First-principles data

Formula; Space group; System; Theory; Remark; Result; expt.
TcAuF6 (technetium gold fluoride); R-3, rhombohedral; -; PET-MAD-S 1.6 (machine-learned potential); without LO-TO splitting; maximum zone-center phonon frequency (no LO-TO splitting) 575 cm^-1; -
Ti2GaN (titanium gallium nitride); P63/mmc, hexagonal; -; DFT-HSE06; -; volume per atom 12.8 Å³/atom; -
intermetallic MnAu5; C2/m, monoclinic; -; DFT-PBEsol; -; "density of electronic states g(E) within roughly 0.2 eV on either side of the Fermi level 0.377 states/eV per atom; spin polarization ratio near the Fermi energy -24.48 %; maximum site-projected spin moment 3.975 μB"; -
Sr5Bi2OTe; P4/mmm; on the lattice of Sr5Bi2OSe; DSH; -; computed band gap 1.35 eV; -
HfSn3S7Se; R3m, rhombohedral; -2.4% (0001) biaxial strain; SCAN; -; harmonic average of the effective mass of holes over crystal directions 0.797 m_e; -
C13H9NSe; P212121, orthorhombic; external pressure of 2 GPa; MACE-MPA-0+D3(BJ) (machine-learned potential); without LO-TO splitting; maximum zone-center phonon frequency (no LO-TO splitting) 3191 cm^-1; -
TiSiC2; P63mc, hexagonal; uniaxially strained by -0.75% along [11-20]; DFT-r2SCAN; -; "strain energy 0.649 meV per atom; uniaxial stress (tension positive) -2.313 GPa"; -
α-oxygen; -; external pressure of 1.5 GPa; mTASK; -; magnetization M 1.00 μB per atom; -
CdHg4Se5 (cadmium mercury selenide); I-4, tetragonal; -4.5% (001) biaxial strain; DFT-r2SCAN; -; "lattice parameter a 9.335 angstrom; lattice constant c 6.587 angstrom; density 7.578 g/cm3; mean nearest-neighbour distance 2.650 angstrom; shortest Se–neighbor distance in the first coordination shell 2.642 angstrom; maximum first-shell bond length around selenium 2.667 angstrom"; -
tin dioxide; I4/m, tetragonal; -; DFT-PBEsol; -; computed band gap 1.87 eV; SnO2 (rutile, P42/mnm): band gap 3.7 eV (0 K)
SnZnSSe; P3m1, trigonal; -; DFT-HSE06; doubtful: it includes the strain energy of another functional's geometry; ΔHf -0.52 eV/atom; -
Mg6Te5Se; C2/m, monoclinic; -; vdW-DF2; -; ΔHf -0.91 eV/atom; -
C18H19F2FeN6O3S2; Cc; -; optPBE-vdW; doubtful; volume per atom 10.3 Å³/atom; -
Au3Sb (gold antimonide); Pm-3m, cubic; -; PET-OMat-S (machine-learned potential); -; "vL (polycrystal) 2.897 km s⁻¹; transverse wave speed cT in a polycrystalline solid 1.035 km s⁻¹; Debye temperature from elastic constants 129.0 K"; -
intermetallic Zr8NiRuGa2; P422, tetragonal; -; MACE-MPA-0 (machine-learned potential); -; bulk modulus B0 103 GPa; -
KMnAs (potassium manganese arsenide); P4/nmm, tetragonal; cell parameters taken from BaMnAs; r2SCAN+D3(BJ); -; "density of electronic states g(E) within roughly 0.2 eV on either side of the Fermi level 0.630 states/eV per atom; spin polarization ratio near the Fermi energy 8.90 %; maximum site-projected spin moment 3.272 μB"; unstrained KMnAs (P4/nmm): ordered moment 4.03 μB (powder, for Mn, 14 K, neutron diffraction)